Compound  Symmetry  Case  Theory  Result  observed
C7 Mo4 Ti3  R3  -  DFT-r2SCAN  V/N 10.2 Å³/atom  -
B1 Hf3 Si3 Ta2  P6₃/mcm  (112̄0) slab  DFT-r2SCAN  workfunction 4.33 eV  -
Al1 Ga1 In2 Si1 Te4  P1  temperature: 600, bands: hse06, carriers: electrons, doping: 19  strained cells' stresses (r²SCAN+rVV10)  longitudinal elastic constant supplied to AMSET 64 GPa  -
As1 Fe1 O4  I4₁md  -  r²SCAN+U  largest site-resolved magnetic moment 3.95 μ_B; magnetization 0.00 T; magnetic energy difference ΔE = E_other − EFM (lowest-energy other order) -91 meV per magnetic atom  As1 Fe1 O4 (P21/c): ordered moment 4.01 μB (for Fe, 4.2 K, time-of-flight neutron powder diffraction)
O4 Ti3  Cmc2₁  -  r²SCAN+U  largest site-resolved magnetic moment 1.22 μ_B; magnetization 0.00 T; magnetic energy difference ΔE = E_other − EFM (lowest-energy other order) -109 meV per magnetic atom  -
Ge1 In3 O6  Cmc2₁  -  DFT-r2SCAN  phonon-limited resistivity at 300 K along the most conductive direction (r2SCAN) 24.47 micro-ohm cm  -
O6 Pt1 Sb1 Y1  P312  temperature: 300  DFT-r2SCAN  lattice contribution to the thermal conductivity at 300 K, maximized over direction (Boltzmann equation, r2SCAN functional) 17.38 W/mK; directionally averaged lattice thermal conductivity κl at 300 K for a monoisotopic composition (Peierls–Boltzmann equation, r2SCAN) 14.88 W/mK; relative weight of four-phonon processes in the scattering of heat-conducting phonons at 300 K (r2SCAN Boltzmann transport) 2.5 %; MFP below which phonons contribute 50% of κ_lat at 300 K (r²SCAN, BTE) 63.7 nm; BTE-calculated LTC along the a axis at 300 K using r2SCAN 17.38 W/mK; κph(300 K) parallel to b from the Peierls–Boltzmann equation at the r²SCAN level 17.38 W/mK  -
ReTeSe  F-43m  -  DFT-HSE06  theoretical band-gap energy 0.63 eV  -
delta1-MoN  -  -  r²SCAN+rVV10  bulk modulus 378 GPa  MoN (hexagonal delta, P63mc): bulk modulus 335 GPa (powder, synchrotron XRD in diamond-anvil cell)
Bi1 Rh1 Ti1  F4̄3m  temperature: 600, carriers: electrons, doping: 19  DFT-r2SCAN  ratio of the maximum n-type power factor along the best axis to the worst-axis power factor at the same carrier concentration (AMSET, 600 K) 1.0; peak n-type ZT at 600 K with an assumed lattice thermal conductivity 1.28; CBM deformation potential E_def 0.8 eV; clamped-ion permittivity ε∞ used for AMSET transport calculations 19.9; relative permittivity εr (static, AMSET input) 29.0; effective polar-optical-phonon (POP) energy 31 meV  -
Al1 Cu6 Si1  P6̄m2  -  DFT-r2SCAN  total magnetic moment per atom 0.00 μB per atom  -
AuInO2  R-3m  -  r²SCAN+rVV10  theoretical band-gap energy 0.26 eV  -